Simulation summary

Compound; Space group; System; Method; Remark; Result; expt.
Y8GeTe3Se3; R-3m, rhombohedral; S_Te, 1 in 6; DFT-LDA; -; DOS within ~0.4 eV of E_F 0.468 states/eV per atom; -
KO3I; P2_1/m, monoclinic; -; DFT (PBEsol); -; V/N 18.9 Å³/atom; KO3I (P1): volume = 17.76 Å³/atom (diffraction)
ZnCuNiTi; F-43m, cubic; Sc_Ti, 1 in 8; DFT (PBEsol); -; "lattice parameter a 5.871 Å; ⟨d_NN⟩ (dopant site, 8-fold coordination) 2.614 Å; relative change in mean atomic volume 1.141 %"; -
Au2Pt7Sr3; C2/m, monoclinic; Ag_Au, 1 in 6; MACE-MPA-0 (machine-learned potential); -; ΔE_sub 0.21 eV; -
Ta2TiO6; P42/mnm; (001) surface, 17.8 Å film; r2SCAN meta-GGA; -; "DOS within ~0.2 eV of E_F 0.239 states/eV per atom; spin polarization near the Fermi level 78.23 %; maximum atom-resolved spin moment 0.801 μ_B"; -
PdScP; P31m, trigonal; Pt_Pd, 1 in 9; PET-OMat-S (machine-learned potential); -; ΔE_sub -0.02 eV; -
Sc4Si3; I-43d, cubic; As_Si, 1 in 12; HSE06 hybrid DFT; -; ΔE_sub -1.29 eV; -
Sn2Si6C7Ge; Cm, monoclinic; B_C (site 2 of 7), 1 in 14; r2SCAN meta-GGA; -; "lattice parameter a 22.58 Å; unit cell dimension b 3.241 Å; cell parameter along the c axis 5.823 Å; ⟨d_NN⟩ (dopant site, 4-fold coordination) 2.022 Å; relative change in mean atomic volume 0.784 %"; -
Sc5NO5; C2/m; (100) surface, 4.7 Å film; r2SCAN meta-GGA; -; "mean distance to the closest neighbouring atom 2.115 Å; film thickness measured between the outermost atomic centers 3.155 Å; smallest interatomic separation 2.088 Å"; -
(110)-oriented ordered Cd0.5Zn0.5S surface; Pmc2_1, orthorhombic; 3.4 Å film; HSE06 hybrid DFT; -; ionization energy 6.49 eV; -
IrAsTe; P21/c; (010) surface, 12.3 Å film; HISS+SOC; -; ionization energy 5.20 eV; -
BaSr2Hf3O9; P4/mmm; neutral Hf vacancy (site 2 of 2), 30-atom cell; DFT (PBEsol); -; "total spin magnetic moment of the cell 4 μ_B; maximum atom-resolved spin moment 0.489 μ_B"; -
TlHgAsS3; Cmce; Cd substituting for Tl, 25% Cd; r2SCAN meta-GGA; doubtful; "total spin magnetic moment of the cell 0.111 μ_B; maximum atom-resolved spin moment 0.037 μ_B"; -
(10-10)-oriented SnFe3Hf2 surface; P6_3/mmc, hexagonal; 4.4 Å film; MS-B86bl; -; "DOS within ~0.2 eV of E_F 0.664 states/eV per atom; spin polarization near the Fermi level -31.47 %; maximum atom-resolved spin moment 2.353 μ_B"; -
Fe3VTa2; R-3m, rhombohedral; neutral vanadium-on-Fe antisite, 24-atom cell, from the pure elements; r2SCAN meta-GGA; doubtful; formation enthalpy -0.09 eV; -
indium(III) sulfide (In2S3); Imm2, orthorhombic; (110)-oriented surface, 11.2 Å film; r²SCAN+rVV10; doubtful: it includes the strain energy of another functional's geometry; surface energy γ 0.54 J m-2; -
(100)-oriented In3P2As surface; C2, monoclinic; 18.9 Å film; PET-OMAD-S (machine-learned potential); -; surface energy γ 0.61 J m-2; -
(11-20)-oriented TiCsO6I surface; P312, trigonal; 5.2 Å film; vdW-DF2; -; conduction band minimum below the vacuum level 4.87 eV; -
VLa2MgO6; R-3, rhombohedral; -; DFT (PBEsol); -; V/N 11.7 Å³/atom; -
dimolybdenum carbide (Mo2C); Pnnm, orthorhombic; (010)-oriented surface, 10.4 Å film; optB88-vdW; -; DOS within ~0.2 eV of E_F 0.650 states/eV per atom; -
lead(II,IV) oxide (Pb3O4); P4_2/mbc, tetragonal; Se_O (site 2 of 2), 1 in 16; DFT (PBEsol); -; ΔE_sub 2.09 eV; -
CuPdHf2; P4/mmm, tetragonal; Sc_Hf, 1 in 16; r2SCAN meta-GGA; -; "lattice parameter a 3.266 Å; cell parameter along the c axis 6.512 Å; ⟨d_NN⟩ (dopant site, 14-fold coordination) 3.025 Å; relative change in mean atomic volume 0.041 %"; -
Li8N2Te; I4_1md, tetragonal; As_Te, 1 in 4; r2SCAN meta-GGA; doubtful: the moment doesn't fit the electron count, so bands are partly filled on this k-mesh; "total spin magnetic moment of the cell 0.668 μ_B; maximum atom-resolved spin moment 0.080 μ_B"; -
WTa2N3; P3, trigonal; Hf_W, 1 in 6; r²SCAN+SOC; -; DOS within ~0.4 eV of E_F 0.299 states/eV per atom; -
(010)-oriented Al3Cu7Ag2 surface; Imm2, orthorhombic; 16.6 Å film; HISS; doubtful: it includes the strain energy of another functional's geometry; surface energy γ 1.62 J m-2; -
2H-CuYO2; P6_3/mmc, hexagonal; -; r2SCAN meta-GGA; -; "computed largest eigenvalue gap in the neighborhood of the Fermi level 2.954 eV; computed gap between the highest occupied and lowest unoccupied levels 2.954 eV"; CuYO2 (phase not stated): optical gap = 3.5 eV
Cr3Mo5N8; Pmm2, orthorhombic; V_Cr⁰ (site 2 of 2), 32-atom cell, from the pure elements; HSE06 hybrid DFT; doubtful: it includes the strain energy of another functional's geometry; formation enthalpy -3.89 eV; -
(010)-oriented VAu2BaSe4 surface; I222, orthorhombic; 7.8 Å film; r2SCAN meta-GGA; -; "mean distance to the closest neighbouring atom 2.505 Å; film thickness measured between the outermost atomic centers 7.069 Å; smallest interatomic separation 2.353 Å"; -
Pt8LaSr3; Cm, monoclinic; La_Sr⁰ (next to 1 La, 12 Pt and 3 Sr), 36-atom cell; HISS; -; DOS within ~0.4 eV of E_F 0.508 states/eV per atom; -
Cu4YLaSi4; Cmmm, orthorhombic; -; vdW-DF3-opt2; -; V/N 16.2 Å³/atom; -
Sr3InO; Pm-3m; Ga substituting for In, 1 in 8; DFT (PBEsol); -; DOS within ~0.4 eV of E_F 0.668 states/eV per atom; -
VAu7Cu8; Fmmm; close pair; r2SCAN meta-GGA; -; DOS within ~0.4 eV of E_F 0.368 states/eV per atom; -